First-principles data

ZrSc2Pt3Pd3In3 in Imm2, +2% biaxial strain in the (100) plane by r2SCAN meta-GGA => lowest optical phonon at the zone centre (negative if imaginary) 35.52 cm⁻¹
CrB-type SiSr in #63 by optB88-vdW => formation energy -0.6 eV per atom [observed: formation enthalpy -103.4 kJ/mol (powder, 298 K, Knudsen effusion mass spectrometry and weight loss)]
orthorhombic BrCCuO in #31 by r²SCAN+D3(BJ) => volume 20 Å³ per atom
triclinic B2BaSe6Si in #1 by r2SCAN meta-GGA => formation energy -0.8 eV per atom
monoclinic Pb3Se4 in #12 by DFT (PBEsol) => formation energy -0.3 eV per atom
AlBP2 in P-4m2, -1% biaxial strain in the (001) plane by B3LYP => computed band gap 1.9 eV
BiGaO3 in R3c by DFT (PBEsol) => volume 12 Å³ per atom
rhombohedral GeMgO3 in #155 by TASK => computed band gap 4.8 eV [observed: GeMgO3 (Pbca): optical gap 5.68 eV (polycrystal, 295 K, diffuse reflectance)]
zinc-blende ZnS in F-43m, -3% uniaxial strain along [001] by PET-OMat-S (machine-learned potential) => energy relative to the unstrained cell 3.047 meV/atom, uniaxial stress, positive in tension -1.611 GPa
TiTe2 in P63mc, +3% biaxial strain in the (0001) plane by v2-sregTM => density of states within about 0.2 eV of the Fermi level 0.496 states/eV per atom
trigonal AsGa3N3Sb in #156, using the Ga3AlN3As cell parameters by r2SCAN meta-GGA => mean distance to the nearest neighbour 2.084 Å, mean distance from the Sb site to its first shell of neighbours 2.547 Å
tetragonal Au2CuY in #123 by DFT (PBEsol) => lowest optical phonon at the zone centre (negative if imaginary) 39.55 cm⁻¹